Calculated properties

HfWO5 in Pm was studied in PET-MAD-S 1.6 (machine-learned potential) (remark: without LO-TO splitting), where its top optical phonon equals 914 cm-1.

ordered Sn$_{0.25}$Ge$_{0.75}$ in Cmcm, orthorhombic was studied in r2SCAN, where its volume equals 25.8 Å³/atom.

Within SevenNet-0 (machine-learned potential), YScIn$_2$N$_4$ in Cm, monoclinic is found to have a lowest optical phonon at the zone centre (negative if imaginary) of 107.8 cm⁻¹.

SrLaCu$_{10}$ in P6/mmm, hexagonal was studied in SevenNet-0 (machine-learned potential), where its elastic constant C44 equals 33.74 GPa.

Ba$_3$ZrTi$_2$O$_9$ in P4/mmm, tetragonal was studied in r2SCAN (remark: doubtful), where its hole mass (harmonic mean over directions) equals 1.314 m_e.

PrRu3C2 in P6/mmm was studied in PET-OMat-S (machine-learned potential), where its energy of formation equals 0.00 eV/atom.

α-calcium fluoride (+2.4% biaxial strain in the (001) plane, other dimensions held) was studied in PBE, where its mean electronic relative permittivity equals 2.267. Experiment gives unstrained CaF2 (Fm-3m) an electronic permittivity of 2.056 (at visible frequencies).

Pb$_2$ZrSnO$_6$ in Amm2, orthorhombic (-2% biaxial strain in the (100) plane) was studied in r2SCAN (remark: doubtful), where its mean electron mass equals 0.36 m_e.

gallium nitride was studied in PBE+D3(BJ), where its volume equals 11.5 Å³/atom. Measurements on GaN (P63mc) find a volume of 11.52 Å³/atom (diffraction).

cuprous oxide in Pn$\bar{3}$m, cubic (at 6 GPa) was studied in PBE+U, where its calculated smallest direct gap equals 0.812 eV. Experimentally, Cu2O (Pn-3m) at ambient pressure has a band gap of 2.1 eV (298 K).

Zn$_6$Se$_5$Te in P3m1, trigonal was studied in PET-OMat-S (machine-learned potential), where its elastic constant C44 equals 21.12 GPa, its Poisson's ratio (Hill average) equals 0.295, its longitudinal speed of sound in a polycrystal equals 4.083 km/s, its transverse speed of sound in a polycrystal equals 2.201 km/s and its elastic Debye temperature equals 251.5 K.

Within LDA, ordered W$_{0.25}$Mo$_{0.75}$Se$_2$ in P$\bar{6}$m2, hexagonal (+1.5% biaxial strain in the (0001) plane) is found to have an energy relative to the unstrained cell of 5.951 meV/atom and a mean in-plane stress, positive in tension of 3.392 GPa.

ordered Na$_{0.5}$Li$_{0.5}$NbO$_3$ in R3, rhombohedral was studied in SevenNet-l3i5 (machine-learned potential), where its volume equals 12.5 Å³/atom.

ordered Si$_{0.25}$Ge$_{0.75}$C in P$\bar{4}$3m, cubic (-1% uniaxial strain along [001]) was studied in AM05, where its calculated band gap equals 1.56 eV.

Within GFN1-xTB (tight binding), ordered In$_{0.5}$Al$_{0.5}$P in P3m1, trigonal is found to have an elastic constant C44 of 22.39 GPa, a Poisson's ratio (Hill average) of 0.315, a Vickers hardness (empirical estimate) of 4.371 GPa, a longitudinal speed of sound in a polycrystal of 5.492 km/s, a transverse speed of sound in a polycrystal of 2.855 km/s and an elastic Debye temperature of 330.6 K.

ordered Ge$_{1.5}$Si$_{1.5}$N$_4$ in C2, monoclinic (-1% biaxial strain in the (010) plane) was studied in PBEsol, where its energy relative to the unstrained cell equals 1.988 meV/atom and its mean in-plane stress, positive in tension equals -2.977 GPa.